Calculations on B2 CdAg ((001)-plane biaxial strain: +2.25%) with SCAN yield a mean atomic volume of 18 Å3/atom. Experiment gives unstrained CdAg (Pm-3m) a volume of 18.46 Å³/atom (diffraction).
With GGA-PBEsol, we obtain for Ni3Fe2V [P4/mmm] a mean atomic volume of 11 Å3/atom.
With HSE, we obtain for Fr2NaLiS2 [P-4m2] a mean atomic volume of 30 Å3/atom.
With PET-OMat-S (machine-learned potential), we obtain for USb2 [P4/nmm] (+1.5% uniaxial strain along [110]) a mean atomic volume of 27 Å3/atom. As measured, unstrained USb2 (P4/nmm) has a volume of 26.59 Å³/atom (diffraction).
Calculations on Ag2Au4Y [I4/mmm] with PET-OMAD-S (machine-learned potential) yield a mean atomic volume of 19 Å3/atom.
With r²SCAN, we obtain for Ti4MoGeSi2 [Imm2] (-1.2% biaxial strain in the (001) plane) a mean atomic volume of 15 Å3/atom.
Calculations on BiRbCl6 [R-3m] with GGA-PBEsol yield a mean atomic volume of 33 Å3/atom.
Calculations on Zr4SnC2Se [P-6m2] (-1.5% biaxial strain in the (0001) plane) with SevenNet-l3i5 (machine-learned potential) yield a mean atomic volume of 17 Å3/atom.
With r²SCAN, we obtain for GaAl2Cr6B6 [C2/m] ((100)-plane biaxial strain: +2%) a mean atomic volume of 10 Å3/atom.
With SevenNet-l3i5 (machine-learned potential), we obtain for Mn2GdSi2 [I4/mmm] ((001)-plane biaxial strain: +1.6%) a mean atomic volume of 16 Å3/atom.
With optB88-vdW, we obtain for MgK2Cl2I2 [I4/mmm] (under an applied pressure of 1.5 GPa) a mean atomic volume of 30 Å3/atom.
With HSE, we obtain for Y4Hf3 [I4/mmm] (+2% biaxial strain in the (001) plane) a mean atomic volume of 29 Å3/atom.
Calculations on CoIrNi6 [P4/mmm] with r²SCAN yield a mean atomic volume of 11 Å3/atom.
With DFT-LDA, we obtain for Ru3Te2 [R32] a mean atomic volume of 19 Å3/atom.
With PET-OMat-S+D3(BJ) (machine-learned potential), we obtain for CS14 [R-3m] (under an applied pressure of 6 GPa) a mean atomic volume of 20 Å3/atom. Experimentally, CS14 (R-3m) at ambient pressure has a volume of 25.30 Å³/atom (diffraction).
With r2SCAN+rVV10, we obtain for SnPSe [Pnna] ((001)-plane biaxial strain: -3%) a mean atomic volume of 27 Å3/atom.
With r²SCAN, we obtain for In2Ti3 [R-3m] a mean atomic volume of 19 Å3/atom.
With PET-OMat-S (machine-learned potential), we obtain for Pr5P4S [Immm] a mean atomic volume of 26 Å3/atom.
With r²SCAN, we obtain for ScY2LaP4 [Imma] ((001)-plane biaxial strain: -0.75%) a mean atomic volume of 23 Å3/atom.
With vdW-DF3-opt2, we obtain for Al4Pd5Sc [P4/mmm] a mean atomic volume of 15 Å3/atom.
Calculations on BiSc2LiO6 [R3] with BEEF-vdW yield a mean atomic volume of 12 Å3/atom.
Calculations on GaIn3N3Sb [P3m1] (+1% uniaxial strain parallel to [0001]) with GFN1-xTB (tight binding) (remark: doubtful: this method may have relaxed the cell to another structure than the given one) yield a mean atomic volume of 17 Å3/atom.
Calculations on Ir4FeBa2Ge3 [P-4m2] with r²SCAN yield a mean atomic volume of 20 Å3/atom.
Calculations on CoCuAl3 [I4mm] with GGA-PBEsol yield a mean atomic volume of 13 Å3/atom.